Al4NiRh3 (space group P4/mmm) / DFT (r2SCAN) / a-axis lattice constant: 2.967 Å / c-axis lattice parameter: 11.69 Å / crystal density: 7.671 g/cm³ / mean nearest-neighbour distance: 2.547 Å
Co8RhPt (space group P4/m), +3% biaxial strain in the (001) plane / SevenNet-l3i5 (machine-learned potential) / strain energy: 6.018 meV/atom / average in-plane normal stress (+ tensile, − compressive): 2.306 GPa
Sn4InNi2Au (space group P-3m1), +0.5% biaxial strain in the (11-20) plane / HSE12 / calculated bandgap energy: 0.00 eV
Fe3Si2 (space group R-3m), -2.25% biaxial strain in the (0001) plane / AM05 / DOS near EF (about ±0.2 eV): 0.721 states/eV per atom / spin polarization near the Fermi level: -48.65 % / maximum site-projected spin moment: 1.556 μ_B
ordered Hf0.5Ti2.5C2 (space group P3m1) / DFT (r2SCAN) / mean atomic volume: 12.8 A^3/atom
GaNiAuTi (space group F-43m) / PET-OMat-S (machine-learned potential) (remark: doubtful: the cell is unstable against strain in DFT) / elastic stiffness coefficient c11: 138.5 GPa / elastic stiffness coefficient c12: 148.2 GPa / elastic stiffness coefficient c44: 45.60 GPa
C18H12N2S2 (space group P-1) / HSE06+D3(BJ) / mean atomic volume: 10.5 A^3/atom
Ni5Fe2Mo (space group I4/mmm) / DFT-PBEsol (remark: doubtful) / elastic stiffness coefficient c13: 182.3 GPa / elastic stiffness coefficient c33: 340.1 GPa / elastic stiffness coefficient c44: 146.7 GPa / maximum site-projected spin moment: 2.246 μ_B / Poisson's ratio from the Hill-averaged bulk and shear moduli: 0.306 / polycrystalline longitudinal elastic wave velocity vl: 6.257 km/s
Ir2FeAg (space group Fm-3m) / hybrid DFT (HSE06) / DOS near EF (about ±0.2 eV): 0.496 states/eV per atom / spin polarization near the Fermi level: -48.13 % / maximum site-projected spin moment: 3.509 μ_B
CrVO4-type aluminum phosphate / DFT (r2SCAN) / K0: 138 GPa [experiment: bulk modulus = 118 GPa]
PdHgF6 (space group R-3) / DFT-PBEsol / K0: 30 GPa
Cr2Te2BrI (space group Pmm2), spins alternating (110) planes / HSE03 / maximum site-projected spin moment: 3.297 μ_B
PtPd3CoCu5 (space group Pmm2) / DFT (r2SCAN) / magnetization M: 0.22 μB per atom
Sr2Ti2Sb2OF2 (space group I4/mmm), +2.25% biaxial strain in the (001) plane / DFT (r2SCAN) / a-axis lattice constant: 4.191 Å / c-axis lattice parameter: 20.56 Å / crystal density: 5.229 g/cm³ / mean nearest-neighbour distance: 2.448 Å / minimum distance from Sr to its nearest neighbors: 2.495 Å / longest Sr–neighbour distance in the first coordination sphere: 2.495 Å [experiment: unstrained Sr2Ti2Sb2OF2 (I4/mmm): a = 4.109 Å]
Zr6PdSn (space group P3) / DFT-PBEsol / enthalpy of formation: -0.41 eV per atom
Cu8AgNiPt2 (space group P2/m) / MACE-MPA-0 (machine-learned potential) / mean atomic volume: 13.1 A^3/atom
Sb2AgTe4 (space group P3m1) / rev-vdW-DF2 / enthalpy of formation: 0.07 eV per atom
Ru3GaC (space group Pm-3m) / MACE-MPA-0 (machine-learned potential) / isotropic shear modulus μ (Hill approximation): 97.53 GPa / Young's modulus (Voigt–Reuss–Hill average): 264.9 GPa / elastic stiffness coefficient c11: 506.9 GPa / elastic stiffness coefficient c12: 212.4 GPa / elastic stiffness coefficient c44: 73.59 GPa / Poisson's ratio from the Hill-averaged bulk and shear moduli: 0.358
Cd2Ca3As4 (space group C2/m) / PET-OMat-S (machine-learned potential) / enthalpy of formation: -0.77 eV per atom
Ca2Cu2CoO2S2 (space group I4/mmm), on the lattice of Sr2Cu2CoO2S2 / hybrid DFT (HSE06) / calculated bandgap energy: 0.00 eV
BSe (boron monoselenide) (space group Fmm2) / mTASK / onset energy of strong light absorption (abs. coeff. 10/μm): 4.547 eV / 589 nm reflectivity: 18.16 % / refractive index at 589 nm: 2.485 / imaginary refractive index (589 nm): 0.000 / refractive index at 193 nm: 3.903 / imaginary refractive index (193 nm): 1.216
HfMg2O4 (space group C2/m) / hybrid DFT (HSE06) / calculated Eg^dir: 5.549 eV / harmonic average of the effective mass of holes over crystal directions: 0.897 m_0 / median energy of optical transitions: 11.56 eV
VTaSi6C8 (space group Pm) / DFT-PBEsol / 589 nm reflectivity: 31.37 % / refractive index at 589 nm: 3.360 / imaginary refractive index (589 nm): 0.758 / refractive index at 193 nm: 3.092 / imaginary refractive index (193 nm): 1.779
GaInCdGeN4 (space group I-4), -2% uniaxial strain along [100] / SOGGA11-X / calculated Eg^dir: 3.616 eV
Cr3Zr4C2N5 (space group R3m) / DFT-PBEsol / mean atomic volume: 10.5 A^3/atom
In3Ti5 (space group Cmmm) / PET-OMat-S (machine-learned potential) / enthalpy of formation: -0.12 eV per atom
Zn2GeSiN4 (space group I-4) / DFT-PBEsol (remark: doubtful) / harmonic average of the effective mass of holes over crystal directions: 0.683 m_0
Ti2N2O (space group Cmc2_1) / PBEsol+U / electron effective mass: 1.00 m_0
CrSbF6 (space group R-3) / SevenNet-l3i5 (machine-learned potential) / lowest q = 0 optical phonon frequency ν_opt (minus sign if imaginary): 85.38 1/cm
BiCaSeS (space group R3m) / DFT-PBEsol / DOS near EF (about ±0.2 eV): 0.563 states/eV per atom / mean carrier speed at the Fermi energy: 4.208 10⁵ m/s
Al2Zn2FeMn3 (space group Fmmm) / hybrid DFT (HSE06) (remark: doubtful) / mean atomic volume: 15.0 A^3/atom
NbZr2Se2Te4 (space group P3m1) / rev-vdW-DF2 / DOS near EF (about ±0.2 eV): 0.461 states/eV per atom